DFT results

| Formula | Symmetry | Case | Theory | Remark | Result | measured |
|---|---|---|---|---|---|---|
| ZrWGe2 | P-6m2 | - | GGA-PBE | without LO-TO splitting | highest-frequency Γ mode without LO–TO splitting 262 cm⁻¹ | - |
| HfPdPtSi₂Zr | #26 | - | GGA-PBEsol | - | longest Pd–neighbour distance in the first coordination sphere 3.084 Å | - |
| NbO₄V | #65 | ε_[100] = -1.5%, uniaxial | GGA-PBE | - | DOS near E_F (about ±0.2 eV) 0.611 states/eV per atom; spin polarization near the Fermi level 84.69 %; maximum spin magnetic moment on a single atom 1.237 Bohr magnetons | - |
| FePdSi₄ | #166 | -1.5% equibiaxial strain in (0001) | PET-OMAD-S (machine-learned potential) | - | strain energy E_s 3.711 meV atom⁻¹; ⟨σ_∥⟩ (tension positive) -3.058 GPa | - |
| FeNi | #59 | -2% equibiaxial strain in (001) | LDA | - | total magnetic moment per atom 1.5 μB per atom | unstrained Fe0.5Ni0.5 (alloy, Fm-3m): saturation moment per atom = 1.65 μB (magnetisation) |
| TiGeSi2O8 | P3m1 | at 20 GPa | LDA | - | V/N 17 Å^3/atom | - |
| CNTaW | #25 | at the lattice parameters of TaNbCN | GGA-PBE | - | average nearest-neighbor distance ⟨d_NN⟩ 2.235 Å; average distance from the W site to its 6 nearest neighbors 2.234 Å | - |
| fcc Ir | - | - | PET-OMat-S (machine-learned potential) | - | VRH shear modulus G 214.3 GPa; aggregate Young's modulus Y (VRH) 529.8 GPa; stiffness matrix element C11 558.3 GPa; stiffness matrix element C12 222.5 GPa; stiffness matrix element C44 252.3 GPa; Poisson's ratio (Hill) 0.236 | shear modulus = 209 GPa (polycrystal, 298 K), Young's modulus = 517 GPa (polycrystal, annealed), C11 = 590 GPa (fcc), C12 = 242 GPa (single crystal, 300 K), C44 = 256 GPa (fcc, 298 K), Poisson's ratio = 0.262 (fcc, 298 K, annealed) |
| CNZr₂ | #123 | +3% equibiaxial strain in (100) | PET-MAD-S 1.6 (machine-learned potential) | - | V/N 13 Å^3/atom | - |
| Ge₂N₄Zr | #160 | ε_[0001] = +3%, uniaxial | GGA-PBEsol | - | lattice constant a 5.988 Å; lattice constant c 15.53 Å; density 6.043 g cm⁻³; average nearest-neighbor distance ⟨d_NN⟩ 1.975 Å; minimum first-shell coordination distance d_min of Ge 1.864 Å; longest Ge–neighbour distance in the first coordination sphere 2.109 Å | - |
| ordered In₀.₇₅Ga₀.₂₅P | #38 | -0.75% equibiaxial strain in (001) | GLLB-SC | - | calculated E_g 1.4 eV | In0.75Ga0.25P (P63mc): band gap = 1.6 eV (nanostructure, 10 K, photoluminescence assigned to band-to-band emission) |
| C₅Si₃Zr₂ | #160 | - | GGA-PBE | - | orientationally averaged effective hole mass (harmonic average) 1.054 m₀ | - |
| ordered Ba₀.₈Ca₀.₂VO₃ | #83 | - | PBE+U | - | maximum spin magnetic moment on a single atom 1.020 Bohr magnetons | - |
| TaMnC | I-4m2 | - | PET-OMat-S (machine-learned potential) | not the ground state | B_0 100 GPa | - |
| CoNiSn₂ | #25 | ε_[100] = +1.2%, uniaxial | GGA-PBE | - | total magnetic moment per atom 0.1 μB per atom | - |
| cubic perovskite AgF₃Ni | #221 | - | MACE-MPA-0 (machine-learned potential) | - | B_0 97 GPa | - |